Computed values

Q: What does r2SCAN+U give for hexagonal K$_{2}$MnF$_{6}$ (P6$_{3}$mc, No. 186) (remark: the magnetic order is undecided)?
A: The net magnetization is 0.33 Bohr magnetons per atom.

Task: estimate the r2SCAN+rVV10 result for rhombohedral CrTiO$_{3}$ (R3c, No. 161).
Answer: ferromagnetic stabilization energy relative to the lowest competing magnetic order 69 meV per magnetic atom

In the lab, FeMoO4Cl (P4/nmm) shows a volume of 16.24 Å³/atom (diffraction).
Task: estimate the DFT-r2SCAN result for FeMoO4Cl (P4/nmm).
Answer: volume per atom 16.9 A^3/atom

Q: What does r2SCAN+rVV10 give for tetragonal Ta$_{4}$WReTe$_{2}$ (P4mm, No. 99)?
A: The calculated energy gap is 0.00 eV.

Q: What does DFT-r2SCAN give for monoclinic CoPd$_{3}$Sn$_{4}$ (Pm, No. 6) (NSP calculation)?
A: The bulk modulus B is 115 GPa.

Task: estimate the DFT-r2SCAN result for SmGaGe (I41md).
Answer: mass per unit volume 7.59 g/cm^3, energy relative to the most stable decomposition products 13 meV atom⁻¹ and density of states at the Fermi level 0.22 per eV per atom

As measured, Sr2TiO4 (I4/mmm) has a density of 4.7 g/cm³.
Q: What does r2SCAN+rVV10 give for K2NiF4-type Sr$_{2}$TiO$_{4}$?
A: The mass per unit volume is 5.06 g/cm^3, the energy relative to the most stable decomposition products is -10 meV atom⁻¹ and the cohesive energy (E$_{coh}$) is 6.30 eV per atom.

Q: What does DFT-PBE give for hexagonal TaFe$_{6}$Ge$_{6}$ (P6/mmm, No. 191)?
A: The calculated energy gap is 0.00 eV.

Measurements on B2O3 (amorphous) find a density of 1.8 g/cm³ (ambient conditions). Measurements on B2O3 (phase not stated) find a cohesive energy of 748.81 kcal/mol (single crystal, 0 K).
Q: What does r2SCAN+rVV10 give for orthorhombic B$_{2}$O$_{3}$ (Cmcm, No. 63)?
A: The mass per unit volume is 2.44 g/cm^3, the energy relative to the most stable decomposition products is 45 meV atom⁻¹ and the cohesive energy (E$_{coh}$) is 6.77 eV per atom.

Q: What does DFT-HSE06 give for orthorhombic KAgZnO$_{2}$ (Cmcm, No. 63)?
A: The formation enthalpy is -0.92 eV per atom.

Q: What does r2SCAN+rVV10 give for orthorhombic Eu$_{2}$OIF (Cmme, No. 67)?
A: The mass per unit volume is 6.85 g/cm^3, the energy relative to the most stable decomposition products is 5 meV atom⁻¹, the cohesive energy (E$_{coh}$) is 5.08 eV per atom and the density of states at the Fermi level is 0.31 per eV per atom.

Q: What does DFT-r2SCAN give for hexagonal Na$_{6}$CoO$_{4}$ (P6$_{3}$mc, No. 186)?
A: The formation enthalpy is -1.35 eV per atom.

Q: What does DFT-r2SCAN give for monoclinic Ba$_{2}$LaTaAs$_{5}$ (P2$_{1}$/m, No. 11)?
A: The mass per unit volume is 6.75 g/cm^3, the energy relative to the most stable decomposition products is 39 meV atom⁻¹, the cohesive energy (E$_{coh}$) is 4.51 eV per atom and the density of states at the Fermi level is 0.39 per eV per atom.

Measurements on Nb2InC (P63/mmc) find a band gap of 0 eV (a metal, no gap).
Task: estimate the DFT (LDA) result for Nb2InC MAX phase (P63/mmc).
Answer: calculated energy gap 0.00 eV

Task: estimate the DFT-HSE06 result for cubic Eu$_{2}$CrTaO$_{6}$ (Fm$\bar{3}$m, No. 225).
Answer: net magnetization 1.10 Bohr magnetons per atom

Q: What does r2SCAN+rVV10 give for tetragonal MnNiSi (P4/nmm, No. 129)?
A: The mass per unit volume is 6.53 g/cm^3, the energy relative to the most stable decomposition products is 63 meV atom⁻¹, the cohesive energy (E$_{coh}$) is 4.88 eV per atom and the density of states at the Fermi level is 0.24 per eV per atom.

Experimentally, Mn(NH2)2 (I41/acd) has a volume of 9.42 Å³/atom (diffraction).
Q: What does r2SCAN+rVV10 give for monoclinic Mn(NH$_{2}$)$_{2}$ (C2/c, No. 15)?
A: The volume per atom is 8.9 A^3/atom.

Q: What does r2SCAN+rVV10 give for triclinic CsAuCl$_{3}$ (P$\bar{1}$, No. 2)?
A: The mass per unit volume is 4.98 g/cm^3, the energy relative to the most stable decomposition products is 60 meV atom⁻¹ and the cohesive energy (E$_{coh}$) is 2.97 eV per atom.

Q: What does DFT-PBE give for LiCuMn3O12 (P1)?
A: The mass per unit volume is 2.36 g/cm^3, the energy relative to the most stable decomposition products is -12 meV atom⁻¹ and the cohesive energy (E$_{coh}$) is 4.40 eV per atom.

Task: estimate the r2SCAN+rVV10 result for rhombohedral Ca$_{2}$CrOsO$_{6}$ (R$\bar{3}$, No. 148).
Answer: mass per unit volume 6.27 g/cm^3, energy relative to the most stable decomposition products 19 meV atom⁻¹ and cohesive energy (E$_{coh}$) 5.86 eV per atom

Measurements on MgSn(BO3)2 (R-3) find a volume of 9.55 Å³/atom (diffraction).
Task: estimate the DFT-r2SCAN result for rhombohedral MgSn(BO$_{3}$)$_{2}$ (R$\bar{3}$, No. 148).
Answer: volume per atom 9.6 A^3/atom

Task: estimate the DFT-r2SCAN result for monoclinic Au$_{2}$P$_{5}$ (C2/m, No. 12).
Answer: formation enthalpy -0.12 eV per atom

Q: What does DFT-r2SCAN give for tetragonal LiPbOBr (P4/nmm, No. 129)?
A: The calculated minimum direct energy gap is 2.35 eV and the calculated energy gap including spin-orbit interaction is 2.32 eV.

Q: What does r2SCAN+rVV10 give for rhombohedral KMg$_{4}$P$_{3}$ (R$\bar{3}$m, No. 166)?
A: The net magnetization is 0.00 Bohr magnetons per atom.

In experiments on Ca2MgWO6 (P21/c), the volume is 11.60 Å³/atom (293 K, diffraction).
Q: What does DFT-r2SCAN give for rhombohedral Ca$_{2}$MgWO$_{6}$ (R3, No. 146)?
A: The volume per atom is 11.7 A^3/atom.

Task: estimate the r2SCAN+rVV10 result for monoclinic IrP$_{2}$ (P2$_{1}$/c, No. 14).
Answer: G-modulus 145 GPa and E 356 GPa

Task: estimate the DFT-r2SCAN result for rhombohedral NaNiF$_{3}$ (R3, No. 146).
Answer: mass per unit volume 4.01 g/cm^3, energy relative to the most stable decomposition products 17 meV atom⁻¹ and cohesive energy (E$_{coh}$) 4.23 eV per atom

Task: estimate the r2SCAN+rVV10 result for Ni3UO6 (Cmc21).
Answer: formation enthalpy -1.98 eV per atom

In experiments on Sr2CaWO6 (P21/c), the band gap is 3.51 eV (double perovskite, powder, optical gap quoted from earlier work).
Task: estimate the DFT-HSE06 result for Sr2CaWO6 (P21/c).
Answer: calculated energy gap 4.65 eV

Task: estimate the r2SCAN+U+rVV10 result for FeTiI4 (P-3m1).
Answer: calculated energy gap 1.23 eV

Task: estimate the DFT-PBE result for cubic YF$_{3}$ (Pm$\bar{3}$m, No. 221).
Answer: net magnetization 0.00 Bohr magnetons per atom

Task: estimate the DFT-HSE06 result for monoclinic Pd$_{3}$S$_{4}$Br$_{2}$ (C2/m, No. 12).
Answer: calculated energy gap 1.20 eV